Calculated properties

| Compound | Space group | System | Theory | Remark | Result | measured |
|---|---|---|---|---|---|---|
| TaSiC₂ | P6₃mc | - | rSCAN | - | electronic DOS in a window of about ±0.4 eV centered on the Fermi energy 0.311 states/eV per atom | - |
| CdF2 | - | sheet, two layers, turned 180°, F over F | r2SCAN+rVV10 | - | E_vac − E_VBM 9.25 eV | - |
| Ru₂IrCo | I4/mmm | - | MACE-MPA-0 (machine-learned potential) | - | E_form 0.07 eV atom⁻¹ | - |
| Rb2Li2SeS | P4mm | 1 + 1 superlattice | DFT (PBEsol) | - | CBM effective mass 0.28 m₀ | - |
| WS2 | - | sheet, two layers, turned 180°, S over W | LAK | - | EA 3.88 eV | - |
| Ag₃Au₃InSn | P6̄m2 | superlattice, 1/1 stacking | r2SCAN+D3(BJ) | doubtful: it includes the strain energy of another functional's geometry | E_form -0.07 eV atom⁻¹ | - |
| iron monoboride | Pnma | - | MACE-MPA-0 (machine-learned potential) | - | cell volume per atom 7.8 Å³/atom | volume 8.23 Å³/atom (300 K, diffraction) |
| ScTaO4 | Cmmm | - | DFT (PBE) | - | hole effective mass (harmonic mean over directions) 2.227 m₀ | - |
| HfZrCN | Pm | superlattice, 2/2 stacking | PET-MAD-S 1.6 (machine-learned potential) | - | G_Hill 160.0 GPa; Young's modulus (Voigt–Reuss–Hill average) 382.9 GPa; Voigt-Reuss-Hill Poisson ratio ν_VRH 0.197; polycrystalline longitudinal elastic wave velocity vl 6.530 km s⁻¹; transverse elastic wave velocity in the polycrystal 4.013 km s⁻¹; θD from the mean sound velocity 570.3 K | - |
| GaSe | - | sheet, two layers, turned 180°, Se over Ga | PBEsol+D3(BJ) | - | E_vac − E_VBM 5.45 eV | - |
| Ta3Sb | Pm-3n | - | PBEsol+SOC | - | electronic DOS in a window of about ±0.4 eV centered on the Fermi energy 0.446 states/eV per atom | - |
| In2Al2As2BiSb | Pmm2 | 2 + 2 superlattice | DFT (PBEsol) | - | E_form -0.12 eV atom⁻¹ | - |